Computed values

According to HSE06, Sn2In3PdAg2Cu4 in Pm, #6 (remark: doubtful: it includes the strain energy of another functional's geometry) has a ΔEf of 0.00 eV atom⁻¹.
At the BLYP level, Rh_In in thortveitite-type In2Si2O7 (1 out of 8) (remark: doubtful: it includes the strain energy of another functional's geometry) shows a substitution energy E_sub of 2.62 eV.
At the r2SCAN level, In2GaZr5 in I4/mcm, #140 shows an electronic DOS in a window of about ±0.4 eV centered on the Fermi energy of 1.012 states/eV per atom.
According to HSE06, full-Heusler SnNi2Hf has an electronic DOS in a window of about ±0.2 eV centered on the Fermi energy of 0.313 states/eV per atom and a Fermi-surface average of vF of 5.746 10⁵ m/s.
According to r2SCAN, Lu2SbPO8 in P-42m, #111 has an atomic volume of 11.3 Å^3/atom.
At the HSE06 level, a (11-20) slab of Ni2Co3Fe in P3m1, #156 (t_film = 6.1 Å) shows a calculated bandgap of 0.00 eV.
At the PBEsol0+SOC level, Al_In (site 1 of 6) in GaIn6As5Sb2 in Cm, #8 (1 out of 18) shows a calculated largest energy gap near the Fermi level of 0.935 eV and a calculated HOMO-LUMO gap of 0.935 eV.
According to HSEsol, a (11-20) slab of Pd3Pt in P-6m2, #187 (t_film = 6.8 Å) has an electronic DOS in a window of about ±0.2 eV centered on the Fermi energy of 1.109 states/eV per atom.
According to SevenNet-l3i5 (machine-learned potential), AgAuAl2O4 in P-6m2 has a ΔEf of -1.93 eV atom⁻¹.
At the LDA level, Se substituting for Ge in alpha-PbO2-type GeO2 in Pbcn (1 in 8) shows a calculated largest energy gap near the Fermi level of 2.006 eV and a calculated HOMO-LUMO gap of 2.006 eV. As measured, undoped GeO2 (rutile, P42/mnm) has a band gap of 4.68 eV (10 K, optical absorption).
According to PBEsol, neutral V_Mg in Au2Mg4Ca in P4_2/mnm, #136 (28-atom supercell) has an electronic DOS in a window of about ±0.4 eV centered on the Fermi energy of 0.423 states/eV per atom.
According to r2SCAN, Zr substituting for Ti (site 2 of 2) in Ti3GaO in Cmcm (1 in 18) has a cell parameter a of 3.132 Å, a cell parameter along the b axis of 10.59 Å, a lattice parameter c of 8.228 Å, an average of the 2 shortest interatomic distances from the doping site of 2.212 Å and a relative change in volume per atom of 1.565 %.
At the PBEsol+DMFT level, elpasolite CrNaRb2F6 shows a long-time d-shell moment in the paramagnet (maximum over sites) of 2.930 μ_B and an instantaneous d-shell moment (maximum over sites) of 3.013 μ_B.
At the r2SCAN+D3(BJ) level, a (0 0 1) slab of AlAg3 in C2/c, #15 (t_film = 9.4 Å) shows a specific surface energy of 1.22 J/m².
At the PBEsol+DMFT level, haydeeite (MgH6Cu3O6Cl2) shows a long-time d-shell moment in the paramagnet (maximum over sites) of 0.882 μ_B and an instantaneous d-shell moment (maximum over sites) of 0.948 μ_B.
At the PBEsol level, MoAl2O6 in P4_2/mnm, #136 shows a bulk modulus B of 224 GPa.
At the PBEsol level, Ga3VNb2F18 in P-1, #2 (remark: doubtful) shows a hole effective mass (harmonic mean over directions) of 1.010 m_0.
At the r2SCAN level, Pd_Cu (next to 3 Ag and 9 Cu) in CuAg2Co in P3m1, #156 (Pd doping level: 16.7%) shows an electronic DOS in a window of about ±0.4 eV centered on the Fermi energy of 0.496 states/eV per atom, a spin polarisation near the Fermi level of -44.87 %, a net spin magnetization integrated over the cell of 11.43 μ_B and a largest atomic spin magnetic moment of 2.058 μ_B.
At the rVV10 level, V3NbO10 in Pm, #6 shows an electron band mass of 2.63 m_0.
According to PET-MAD-S 1.6 (machine-learned potential), a (1 0 0) slab of AlBaSiF in P4/nmm, #129 (t_film = 12.6 Å) has a specific surface energy of 0.77 J/m².
According to r2SCAN, the (100) surface of Ni6SnTe2 in I4mm (3.7 Å film) has an electronic DOS in a window of about ±0.2 eV centered on the Fermi energy of 1.126 states/eV per atom.
According to r2SCAN+D3(BJ), a (0 1 0) slab of Al5ZnSc6 in Cmmm, #65 (t_film = 7.1 Å) has an electronic DOS in a window of about ±0.2 eV centered on the Fermi energy of 0.859 states/eV per atom.
At the PBEsol level, V2FeBaAgNaO8 in P3m1, #156 shows a ΔEf of -2.09 eV atom⁻¹.
At the HISS+SOC level, PdHfSi in Pnma, #62 shows a calculated HOMO-LUMO gap of 0.000 eV.